Compound, Space group, System, Functional, Remark, Result, experiment
cobalt ruthenium silicide (Co2RuSi), Fm-3m, -, PET-OMat-S (machine-learned potential), without LO-TO splitting, highest zone-center phonon 256 cm⁻¹, -
AgI, Fm-3m, -, PW91, -, volume 29.0 Å³ per atom, AgI (P6mm): volume 34.45 Å³/atom (diffraction)
iron selenide, P63mc, -, PET-OMat-S (machine-learned potential), not the ground state, volume 21.4 Å³ per atom, "FeSe (P4/nmm): volume 19.68 Å³/atom (293 K, diffraction)"
thallium indium gallium fluoride (Tl2InGaF6), Fm-3m, -, PBE, -, calculated smallest direct gap 2.042 eV, -
Ge2BiSbTe5, Cm, (001)-plane biaxial strain: -1.5%, PBEsol, -, "energy relative to the unstrained cell 4.648 meV/atom; mean in-plane stress, positive in tension -1.619 GPa", -
dhcp silver, -, under uniaxial strain of +0.75% in the [1-100] direction, PBEsol, -, volume 16.7 Å³ per atom, unstrained Ag (P63/mmc): volume 18.04 Å³/atom (diffraction)
BST50, P4/mmm, "+3% biaxial strain in (001), no Poisson relaxation", PBEsol, -, mean distance to the nearest neighbour 2.165 Å; shortest distance from O to its first shell of neighbours 1.969 Å; longest distance from O to its first shell of neighbours 2.031 Å, -
stannite Cu2HgGeS4, I-42m, (001)-plane biaxial strain: +0.75%, HSE03, -, calculated band gap 0.84 eV, "unstrained Cu2HgGeS4 (high-temperature orthorhombic, Pmn21): band gap 1.6 eV"
ordered Hf0.5Ti0.5O2, P-4m2, -, GW (G0W0 from LDA), -, calculated smallest direct gap 3.989 eV, -
Ga2NAs, P3m1, (0001)-plane biaxial strain: +2.4%, PBEsol, -, volume 17.2 Å³ per atom, -
bismuth ferrite, R3m, -, PBE+U, -, magnetic moment 0.00 μB per atom, "BiFeO3 (perovskite): saturation moment per atom 0.01 μB (in a saturating field, 5 K, weak ferromagnetism of canted antiferromagnet, epitaxial film, SQUID magnetometry)"
lithium strontium nitride (LiSrN), P42/mmc, -, PBE, -, lattice constant a 3.931 Å; lattice constant c 7.100 Å; density 3.286 g/cm³; mean distance to the nearest neighbour 2.193 Å, "a = 3.924, c = 7.085 Å"
InBSBr4, F-43m, -, PBEsol, -, density of states within about 0.2 eV of the Fermi level 1.885 states/eV per atom, -
ErYHgCd intermetallic, F-43m, -, PET-OMat-S (machine-learned potential), -, formation energy -0.41 eV per atom, -
RuCoAg2 intermetallic, Fm-3m, -, PBE, -, magnetic moment 0.85 μB per atom, -
ordered AlP0.5As0.5, P3m1, -, GFN1-xTB (tight binding), -, volume 21.4 Å³ per atom, -
titanium hafnium niobium oxide (TiHf2NbO8), Cmm2, -, LDA, -, lattice constant a 6.650 Å; lattice constant b 6.697 Å; lattice constant c 6.182 Å; density 7.548 g/cm³; mean distance to the nearest neighbour 1.994 Å, -
Mg5S3SeTe, R3m, -, PBE, -, electron effective mass 0.23 electron masses, -
stannite-type Cu2HgSnS4, -, -, WC, -, formation energy -0.36 eV per atom, -
ordered Si0.5Sn0.5, Fm-3m, -, MS2, doubtful: it includes the strain energy of another functional's geometry, energy relative to the Cm structure 29.44 meV/atom, -
scandium indium aluminum nitride (Sc3InAl2N6), P3m1, -, PBEsol, -, hole mass (harmonic mean over directions) 0.535 m_e; shear modulus (Hill average) 144.4 GPa; Young's modulus (Hill average) 355.0 GPa; elastic constant C11 424.0 GPa; elastic constant C12 130.9 GPa, -
lanthanum scandium indium oxide (La2ScInO6), P21/c, (001)-plane biaxial strain: -2.4%, HSEsol, -, calculated smallest direct gap 6.306 eV, -
tantalum niobium oxide (TaNbO5), Cm, (001)-plane biaxial strain: -1.5%, PBE, -, electron effective mass 0.81 electron masses, -
CaHfAg7Hg3, Pm, -, PBE, -, density of states within about 0.4 eV of the Fermi level 0.429 states/eV per atom, -